RuRh2In3 (I4/mmm, No. 139), +2.25% biaxial strain in the (001) plane, other dimensions held by WC => average DOS within approximately ±0.4 eV of the Fermi level 0.390 states/eV per atom
YFeCd5 (P4/mmm, No. 123), -1.6% biaxial strain in the (110) plane by PBEsol (remark: not the ground state) => average DOS within approximately ±0.4 eV of the Fermi level 0.828 states/eV per atom, maximum site-projected spin moment 2.523 Bohr magnetons, E_strain 3.450 meV per atom, average of the two in-plane principal stresses (tension taken as positive) -1.655 GPa
Mo4Ru6CoNi (Cm, No. 8), -0.75% uniaxial strain along [001] by HSE06 => average DOS within approximately ±0.4 eV of the Fermi level 0.724 states/eV per atom
Ni3Pd (I4/mmm, No. 139), no spin by OFR2 => average DOS within approximately ±0.4 eV of the Fermi level 2.239 states/eV per atom
ordered PtSSe0.5Te0.5 (P21/m, No. 11), at 0.5 GPa by LDA => average DOS within approximately ±0.4 eV of the Fermi level 0.262 states/eV per atom
Mn5Si3-type Y5Si3, on the lattice of Y5Ge3 by r²SCAN => average DOS within approximately ±0.4 eV of the Fermi level 0.564 states/eV per atom
CaCoRuGe2 (C2, No. 5) by rev-vdW-DF2 (remark: doubtful: the average over energy may be far from the value at the Fermi level itself, and can even change the other way) => average DOS within approximately ±0.4 eV of the Fermi level 0.579 states/eV per atom
Pd5Ni2Si2Ge2 (P3m1, No. 156) by revTPSS => average DOS within approximately ±0.4 eV of the Fermi level 0.370 states/eV per atom
YCo3 (R-3m, No. 166) by PBEsol => average DOS within approximately ±0.4 eV of the Fermi level 1.351 states/eV per atom, spin polarization ratio near the Fermi energy -54.48 %, maximum site-projected spin moment 1.394 Bohr magnetons [experimental value: ordered moment 0.65 μB (for Co, 50 K, neutron powder diffraction)]
ZrTi2PdNi3P4 (Pm), +3% biaxial strain in the (001) plane by PBEsol => average DOS within approximately ±0.4 eV of the Fermi level 0.476 states/eV per atom, E_strain 20.95 meV per atom, average of the two in-plane principal stresses (tension taken as positive) 7.809 GPa
VMn3Te8 (R-3m, No. 166) by r2SCAN+rVV10 => average DOS within approximately ±0.4 eV of the Fermi level 0.409 states/eV per atom, spin polarization ratio near the Fermi energy 59.06 %, maximum site-projected spin moment 3.518 Bohr magnetons
IrCo2PdGa4 (C2, No. 5) by PBEsol => average DOS within approximately ±0.4 eV of the Fermi level 0.536 states/eV per atom, spin polarization ratio near the Fermi energy 2.97 %, maximum site-projected spin moment 0.627 Bohr magnetons, ΔE relative to the R-3m configuration 0.180 meV per atom
Zr5BSn3 (P63/mcm, No. 193), -0.5% uniaxial strain along [1-100] by r²SCAN => average DOS within approximately ±0.4 eV of the Fermi level 0.547 states/eV per atom, E_strain 0.335 meV per atom, uniaxial stress (+ tensile, − compressive) -1.026 GPa
In4SeS (R-3m) by r2SCAN+SOC => average DOS within approximately ±0.4 eV of the Fermi level 0.312 states/eV per atom
MnBPb (P21/m, No. 11), spins parallel by LDA => average DOS within approximately ±0.4 eV of the Fermi level 0.734 states/eV per atom, spin polarization ratio near the Fermi energy -22.22 %, maximum site-projected spin moment 1.975 Bohr magnetons
Ta4Nb7 (P-1, No. 2), at 3 GPa by PBEsol => average DOS within approximately ±0.4 eV of the Fermi level 1.376 states/eV per atom
ZrNb2ReS8 (P3m1, No. 156), +2.25% shear strain between [1-100] and [11-20] by rev-vdW-DF2 => average DOS within approximately ±0.4 eV of the Fermi level 0.598 states/eV per atom, E_strain 0.798 meV per atom, shear stress σs 0.714 GPa
Y6Cu6InGe2 (C2/m), at 15 GPa by HSE06 => average DOS within approximately ±0.4 eV of the Fermi level 0.447 states/eV per atom
Ta2NbW8 (C2/m, No. 12), at 1.5 GPa by r²SCAN => average DOS within approximately ±0.4 eV of the Fermi level 0.405 states/eV per atom
RuWMoO8 (Cm, No. 8), +0.75% biaxial strain in the (100) plane by LDA => average DOS within approximately ±0.4 eV of the Fermi level 0.248 states/eV per atom
Y4Ir7Pb6 (Im-3m), on the lattice of Y4Ir7Ge6 by r²SCAN => average DOS within approximately ±0.4 eV of the Fermi level 0.315 states/eV per atom, Hill shear modulus 131.7 GPa, Hill Young's modulus EH 345.9 GPa, elastic stiffness constant C11 480.0 GPa, elastic stiffness constant C12 223.5 GPa, elastic stiffness constant C44 134.0 GPa
KGe6 (Cmcm) by HISS => average DOS within approximately ±0.4 eV of the Fermi level 0.263 states/eV per atom
Ga7N3As4 (R3m, No. 160) by LDA => average DOS within approximately ±0.4 eV of the Fermi level 0.076 states/eV per atom
niobium carbide (NbC) (Immm, No. 71), on the lattice of NbB by HISS => average DOS within approximately ±0.4 eV of the Fermi level 0.295 states/eV per atom
Sr2YScCu4Zn4 (C2/m, No. 12) by BLYP => average DOS within approximately ±0.4 eV of the Fermi level 0.740 states/eV per atom
TiWCo9Cu (R3m, No. 160), -0.75% uniaxial strain along [1-100] by r²SCAN (remark: doubtful) => average DOS within approximately ±0.4 eV of the Fermi level 0.801 states/eV per atom, spin polarization ratio near the Fermi energy -64.36 %, maximum site-projected spin moment 1.663 Bohr magnetons, E_strain 0.420 meV per atom, uniaxial stress (+ tensile, − compressive) -1.508 GPa
CsNpAgS3 (Cmcm), +2.4% biaxial strain in the (001) plane by vdW-DF2 => average DOS within approximately ±0.4 eV of the Fermi level 0.584 states/eV per atom, spin polarization ratio near the Fermi energy 100 %, maximum site-projected spin moment 3.206 Bohr magnetons
Cu2HgSnSe2Te2 (P1, No. 1) by r²SCAN => average DOS within approximately ±0.4 eV of the Fermi level 0.123 states/eV per atom
Hf3GeN2 (P63/mmc, No. 194) by SOGGA11 => average DOS within approximately ±0.4 eV of the Fermi level 0.335 states/eV per atom
VW3O8 (Immm, No. 71) by PBEsol => average DOS within approximately ±0.4 eV of the Fermi level 0.390 states/eV per atom, spin polarization ratio near the Fermi energy 0.96 %, maximum site-projected spin moment 0.871 Bohr magnetons
Fe2Au5Si (Pbam, No. 55) by HISS (remark: not the ground state) => average DOS within approximately ±0.4 eV of the Fermi level 0.261 states/eV per atom, spin polarization ratio near the Fermi energy -12.47 %, maximum site-projected spin moment 3.166 Bohr magnetons
GdCo2Ge2 (I4/mmm, No. 139), +4.5% shear strain between [001] and [100] by PBEsol+SOC => average DOS within approximately ±0.4 eV of the Fermi level 0.756 states/eV per atom, maximum site-projected spin moment 6.772 Bohr magnetons, max. abs. orbital moment on a single atom 0.049 Bohr magnetons